Computed values

- FeCoPtAu5 (Pmm2): HISS theoretical band-gap energy 0.00 eV
- fluorite AmO₂: r²SCAN average volume per atom 12.9 A^3/atom [measured: volume 12.95 Å³/atom (diffraction)]
- Mg₂PbZn₂Te₅ (I-4m2, no. 119), fixed Mg₂CdZn₂Te₅ cell: r²SCAN (remark: doubtful) electron effective mass 0.37 m₀
- AgTlO₂ (R-3m, no. 166): BLYP (remark: without LO-TO splitting) highest Γ-point phonon frequency 475 cm-1
- MoNi₃Si₅ (P3m1, no. 156): PET-OMat-S (machine-learned potential) arithmetic mean of the Voigt and Reuss shear moduli 49.23 GPa, Young's modulus (Voigt–Reuss–Hill average) 133.7 GPa, single-crystal elastic constant C11 219.5 GPa, single-crystal elastic constant C12 129.2 GPa, single-crystal elastic constant C13 116.1 GPa, single-crystal elastic constant C33 251.4 GPa
- Ruddlesden-Popper Ba₂ZrO₄ (I4/mmm, no. 139): OFR2 absorption edge at α = 10 μm⁻¹ 4.255 eV, optical reflectance for 589 nm light 14.45 %, refractive index at 589 nm 2.227, extinction coefficient at 589 nm 0.000, refractive index at 193 nm 2.184, extinction coefficient at 193 nm 1.125
- tetragonal Y₂Ge₂O₇: GGA-PBEsol εs 11.6
- Co₃PtNi₂ (I4₁/amd, no. 141), biaxially strained by +2.4% in the (001) plane: GGA-PBEsol lattice strain perpendicular to the (001) planes -2.833 %
- V₃Pt₅ (P4/mmm, no. 123): r2SCAN+rVV10 E_f -0.59 eV/atom
- InSbSSe₂ (P3m1, no. 156): OFR2 absorption edge at α = 10 μm⁻¹ 1.627 eV, optical reflectance for 589 nm light 45.69 %, refractive index at 589 nm 3.972, extinction coefficient at 589 nm 2.129, refractive index at 193 nm 1.298, extinction coefficient at 193 nm 1.612
- ordered W₀.₅Mo₀.₅Pd₂ (P4/mmm, no. 123): GGA-PBEsol average volume per atom 14.7 A^3/atom
- TiRh₇ (Fm-3m, no. 225), biaxially strained by +2% in the (110) plane: DFT-LDA (remark: doubtful: the k-mesh, or the interpolation on it, may be too coarse) DOS within ~0.2 eV of EF 0.947 states/eV per atom
- WV4 (I4/m), on the lattice of WCr4: r²SCAN mean distance to the closest neighbouring atom 2.497 angstrom, mean distance between the vanadium site and the 14 closest atoms 2.682 angstrom
- C₁₁H₂₀N₂Te₃ (P1, no. 1): M06-2X theoretical lowest direct bandgap 4.293 eV
- CoAu5In2 (Pmm2): r²SCAN theoretical band-gap energy 0.00 eV
- Cu₂O (P4₂/mnm, no. 136): r²SCAN E_f -0.28 eV/atom [measured: Cu2O (Pn-3m): formation enthalpy -169 kJ/mol (298 K)]
- Sn₄Pb₂STe₅ (P3m1, no. 156), [11-20] axis strained uniaxially by +3%: GGA-PBEsol average volume per atom 30.9 A^3/atom
- CuMoO₄ (P2/c, no. 13): GGA-PBEsol net magnetization 0.16 μB per atom
- ZnVO3 (C2/c), spins alternating (001) planes: r²SCAN net magnetization 0.00 μB per atom
- MoPt3 (R-3m): EAM (force field) average volume per atom 15.2 A^3/atom
- TaHf₇ (I4/mmm, no. 139), fixed TaNb₇ cell: r²SCAN DOS within ~0.2 eV of EF 1.312 states/eV per atom
- RbIBr (Cm, no. 8): MS1 (remark: doubtful: it includes the strain energy of another functional's geometry) E_f -1.26 eV/atom
- CaBAsO₅ (P3₁21, no. 152): mTASK (remark: doubtful) direction-averaged hole mass mh (harmonic mean) 1.367 m₀
- PbAl2SnO6 (P4/mmm): mBEEF E_f -2.01 eV/atom
- Pd₄AgAu₂ (C2, no. 5), ordered variant in C2: GGA-PBEsol E_f -0.06 eV/atom
- Pt₃Ir₂Co₅ (P3m1, no. 156): optB88-vdW net magnetization 0.92 μB per atom
- VMoFe2As4 (Pm): HSE E_f -0.32 eV/atom
- PdO₂F₂ (P-1, no. 2), biaxially strained by +1.6% in the (100) plane: rev-vdW-DF2 average volume per atom 13.0 A^3/atom
- BiIn₂YTe₆ (Cm, no. 8): r2SCAN+D3(BJ) electron effective mass 0.30 m₀
- Mg₅ZnS₂Te₄ (P3m1, no. 156): SOGGA Debye temperature (elastic) 210.4 K
- BaIrPb (P4/nmm, no. 129), at p = 6 GPa: r²SCAN a 4.546 angstrom, unit-cell parameter c 7.662 angstrom, density ρ 11.26 g/cc, mean distance to the closest neighbouring atom 2.939 angstrom, shortest Pb nearest-neighbour distance 2.735 angstrom, maximum first-shell bond length around lead 2.735 angstrom
- Cd3Zn2Se2Te3 (Imm2): Stillinger-Weber (force field) (remark: without LO-TO splitting) highest Γ-point phonon frequency 305 cm-1